Crystal; Space group; Method; Result; observed
AgRbK2OI2; I4mm; DFT (LDA); lowest optical phonon at the zone centre (negative if imaginary) 13.07 cm⁻¹; -
hexagonal sodium antimonide; -; WC; volume 29.2 Å³ per atom; volume 29.48 Å³/atom (diffraction)